Within r²SCAN, hydrogen in an interstitial position (Hᵢ) in cubic LiMg₂Rh [Fm-3m] is found to have a binding energy Eb of one inserted H atom of 0.17 eV, a V(host + one H atom) − V(host) of 3.7 Å3 and a Δμ_tot of the cell upon incorporation of a single H atom of 0.00 μB.
hexagonal K₃Se₂Cl [P-62m] was studied in HSEsol, where its theoretical band gap equals 1.70 eV.
monoclinic Ag₂SnTe₂ [P2/c] was studied in r²SCAN+rVV10, where its cell volume per atom equals 27.2 A^3/atom.
Within r²SCAN, CsRbMgGe4 [F-43m] is found to have a magnetic moment of 0.00 Bohr magnetons per atom.
Within r²SCAN, orthorhombic Lu₂Re₂Al [Cmmm] is found to have a magnetic moment of 0.00 Bohr magnetons per atom.
In the lab, RuO2 (P42/mnm) shows a density of 6.97 g/cm³ (tetragonal, relative density) and a cohesive energy of 5.02 eV per atom (heats of formation). Within r²SCAN, RuO2 [P42/mnm] is found to have a density of 7.03 g/cm³, a decomposition energy ΔEd (compound minus competing phases) of -208 meV per atom and a cohesive energy of the solid of 5.19 eV atom⁻¹.
Within PBE, Cr2S3 [Fddd] is found to have a magnetic moment of 0.00 Bohr magnetons per atom.
Within DD-r²SCANH with spin-orbit coupling, monoclinic ordered BeGe₀.₅Si₀.₅N₂ [Pm] is found to have a smallest vertical gap relative to the band gap Eg, both from DD-r2SCANH of 0.00 eV.
Within PBEsol, monoclinic NaYbSi₂O₆ [C2/c] is found to have a f → unoccupied band transition energy within Hubbard-I of 7.9 eV.
rhombohedral La₃YSe₆ [R-3c] was studied in r²SCAN+rVV10, where its density equals 5.99 g/cm³, its decomposition energy ΔEd (compound minus competing phases) equals 57 meV per atom and its cohesive energy of the solid equals 5.59 eV atom⁻¹.
Within HSE06, tetragonal Hg₃ICl [I4mm] is found to have a theoretical minimum direct band gap of 2.24 eV.
Within r²SCAN, hexagonal Li₃Ti₂B₆ [P-6m2] is found to have a magnetic moment of 0.00 Bohr magnetons per atom.
rhombohedral Li₅Pt₂H₁₂ [R-3m] was studied in PBEsol, where its magnetic moment equals 0.00 Bohr magnetons per atom.
In experiments on CsAgCl2 (Cmcm), the volume is 29.84 Å³/atom (diffraction). Within r²SCAN, CsAgCl2 [I-42d] is found to have a cell volume per atom of 31.5 A^3/atom.
Within HSE06, trigonal NaCu₃S₂ [P-3m1] is found to have an E_f of -0.54 eV atom⁻¹.
Within HSE06, Cu2PdCl4 [C2/m] is found to have a theoretical minimum direct band gap of 1.47 eV.